Computed values

Compound & Symmetry & System & Theory & Calculated band gap [eV] & expt. \\
\hline
MgTiTa & P4/nmm & (110) surface, 4.6 Å film & HSE06 hybrid DFT & 0.00 & - \\
FePd5 & - & (010)-cut slab, thickness t ≈ 11 Å & HSE06 hybrid DFT & 0.00 & - \\
tetragonal NbSiSe & P4/nmm, no. 129 & - & HSE06+D3(BJ) & 0.00 & - \\
MgRuO4 & P21/c & (001) surface, 10.0 Å film & MS0 & 0.00 & - \\
monoclinic Co2Pd2PtMn4 & C2/m, no. 12 & - & r2SCAN meta-GGA & 0.00 & - \\
Tl2HSBr & - & (100)-cut slab, film thickness ~12 Å, plane indexed on the ordered lattice & DFT-LDA & 1.75 & - \\
monoclinic ordered Hf0.5Ti0.5S2(100) surface & P2_1, no. 4 & 11.6 Å thin film & GW (G0W0@r2SCAN) & 1.67 & - \\
tetragonal KNa2CrO4 & I-42m, no. 121 & - & r2SCAN meta-GGA & 0.00 & - \\
ScInSe2 & R-3m & - & HSE06 hybrid DFT & 0.54 & - \\
tetragonal CaTiIr2Ge(100) surface & I-4m2, no. 119 & 6.0 Å thin film & r2SCAN+D3(BJ)+SOC & 0.00 & - \\
tetragonal Au6Cu & I4/mmm, no. 139 & - & BEEF-vdW & 0.00 & - \\
Sb2SeTe2 & P-1 & sheet, 1 layer & HISS+SOC & 0.87 & bulk Sb2SeTe2 (R-3m): band gap = 0.34 eV (296 K, optical transmission) \\